Calculated properties

PBE predicts that a sheet of GaOCl has a CBM depth below vacuum of 6.90 eV.

r²SCAN+rVV10 gives PtWSe2Te2 [Pm] a mass density of 8.987 g/cm³, a mean nearest-neighbor separation of 2.531 angstrom, an a of 6.262 angstrom, a b of 3.568 angstrom, a c lattice constant of 6.580 angstrom and a lattice parameter β (conventional cell) of 95.52 deg.

EAM (force field) gives hcp Ru [P63/mmc] (-1.5% biaxial strain in the (10-10) plane) a lowest optical phonon frequency at Γ (imaginary shown as negative) of 128.2 cm-1.

WC gives Mo1 Nb1 Se4 [P-6m2, #187] a N(E) within ~0.2 eV of EF of 0.481 states/eV per atom.

PBEsol gives Si3C2Ge [Pmm2] (+0.8% biaxial strain in the (010) plane) (remark: doubtful: the k-mesh, or the interpolation on it, may be too coarse) an a of 3.114 angstrom, a b of 10.52 angstrom, a c lattice constant of 4.844 angstrom, a mass density of 3.785 g/cm³, a mean nearest-neighbor separation of 1.989 angstrom and a shortest Ge–neighbor distance in the first coordination shell of 2.316 angstrom.

r²SCAN predicts that cubic tungsten trioxide has a lowest optical phonon frequency at Γ (imaginary shown as negative) of -275.0 cm-1.

r²SCAN predicts that cubic strontium hafnate [Pm-3m, #221] has a theoretical bandgap of 4.35 eV. In the lab, it shows a band gap of 6.1 eV (cubic perovskite).

LDA gives lutetium niobate (LuNbO4) [P-4m2, #115] a theoretical lowest direct band-gap energy E_dir of 1.899 eV.

LDA gives L21 VCo2Al a N(E) within ~0.2 eV of EF of 0.911 states/eV per atom, an avg. Fermi velocity vF of 1.934 10⁵ m/s, a spin polarization P close to the Fermi level of 29.46 % and a largest atomic spin magnetic moment of 0.741 Bohr magnetons. In experiments on it, the ordered moment is 0.92 μB (for Co).

PBE gives Cs1 Cu3 O2 [P-3m1, #164] a theoretical lowest direct band-gap energy E_dir of 1.470 eV.

PET-OMat-S+D3(BJ) (machine-learned potential) gives alpha-gallium phosphate [P3121, #152] (under biaxial strain of +3.6% in the (0001) plane) an E_strain of 6.990 meV per atom and an avg. in-plane stress (+ = tension) of 2.290 GPa.

r²SCAN gives Cd3MgZn2O6 [P31m] an a of 5.859 angstrom, a c lattice constant of 5.626 angstrom, a mass density of 5.841 g/cm³ and a mean nearest-neighbor separation of 2.018 angstrom.

PBE0@PBE predicts that rock-salt strontium oxide [Fm-3m, #225] has a theoretical bandgap of 5.76 eV. When it is measured, the band gap is 5.7 eV.

LDA predicts that Cd2SnZnO4 [Amm2] (at 8 GPa) has an atomic volume of 12.4 Å³ per atom.

optB88-vdW gives ordered In0.5Al0.5N [R-3m, #166] (under biaxial strain of -0.5% in the (0001) plane) an atomic volume of 10.9 Å³ per atom.

PBE predicts that Al2 Ca1 O6 Zr1 [P4/mmm, #123] has a harmonic average of the effective mass of holes over crystal directions of 0.782 m_e, a Voigt–Reuss–Hill shear modulus of 132.7 GPa, an isotropic Young's modulus in the Voigt–Reuss–Hill (VRH) scheme of 325.1 GPa, a single-crystal elastic constant C11 of 369.4 GPa and a single-crystal elastic constant C12 of 117.9 GPa.

PET-OMAD-S (machine-learned potential) gives Hf1 Se8 Sn3 [Cmmm, #65] (P = 1 GPa) an atomic volume of 24.6 Å³ per atom.

LDA gives NbTiMoN3 [Amm2] (+1.6% biaxial strain in the (001) plane, other dimensions held) a N(E) within ~0.2 eV of EF of 0.119 states/eV per atom, an E_strain of 13.33 meV per atom and an avg. in-plane stress (+ = tension) of 13.52 GPa.

PBE predicts that C2 Ni3 Ru3 Sc2 [P-4m2, #115] has a single-crystal elastic constant C33 of 346.0 GPa, a single-crystal elastic constant C44 of 15.80 GPa and a Poisson's ratio (Voigt–Reuss–Hill average) of 0.395.

MACE-MPA-0 (machine-learned potential) predicts that cadmium metasilicate (CdSiO3) [Cm, #8] has an E_f of -1.96 eV/atom. In experiments on CdSiO3 (phase not stated), the formation enthalpy is -284.5 kcal/mol, or -2.467 eV/atom (298 K).

WC predicts that Fe2 Mn2 Ni3 Pt1 [Amm2, #38] (under uniaxial strain of +0.5% in the [100] direction) has a magnetization M of 1.78 μB per atom.

PBE gives Fe1 Pt1 Se2 [P-3m1, #164] an atomic volume of 18.0 Å³ per atom.

AM05 gives CuO [P42/mmc] (+1% uniaxial strain along [110]) (remark: without LO-TO splitting) a highest Γ-point phonon frequency of 547 cm-1. In the lab, unstrained CuO (monoclinic tenorite, C2/c) shows a highest zone-centre phonon of 633.5 cm⁻¹ (powder, in situ Raman).

PBE gives ordered Sn0.1Si0.4Ge0.5 [Cm, #8] (under uniaxial strain of +3% in the [001] direction) a longest Si bond length in the first coordination shell of 2.490 angstrom and an avg. transverse strain εT of -0.410 %.

PBE gives Al2 Ga1 N4 Sc1 [Pm, #6] (remark: doubtful) a harmonic average of the effective mass of holes over crystal directions of 1.550 m_e.

PBEsol predicts that Hf1 Mo2 N6 Zr3 [P-3m1, #164] has a N(E) within ~0.4 eV of EF of 0.419 states/eV per atom.

PBEsol predicts that cubic perovskite strontium titanate (under uniaxial strain of +0.8% in the [110] direction) has a mass density of 5.143 g/cm³, a mean nearest-neighbor separation of 2.108 angstrom, a shortest Ti–neighbor distance in the first coordination shell of 1.943 angstrom, a longest Ti bond length in the first coordination shell of 1.952 angstrom and an avg. transverse strain εT of -0.192 %. In experiments on unstrained SrTiO3 (Pm-3m), the density is 5.1 g/cm³.

PBEsol predicts that W2RuFe3 [Ama2] (+1% biaxial strain in the (010) plane) (remark: doubtful) has a longest W bond length in the first coordination shell of 2.943 angstrom and a (010) out-of-plane strain of -0.721 %.

GW (G₀W₀@PBE) gives Hf1 S1 Se3 Zr1 [P3m1, #156] (under biaxial strain of +1.5% in the (0001) plane) a theoretical bandgap of 1.01 eV.

PBE predicts that HfMo [Cmmm] has a lowest optical phonon frequency at Γ (imaginary shown as negative) of 98.91 cm-1.

r²SCAN gives La1 Nb2 O8 Y1 [P2, #3] (under biaxial strain of -0.75% in the (100) plane) a theoretical bandgap of 3.85 eV.

MACE-MPA-0 (machine-learned potential) predicts that ordered PdSi0.25Ge0.75 [Pm, #6] has an E_f of -0.48 eV/atom.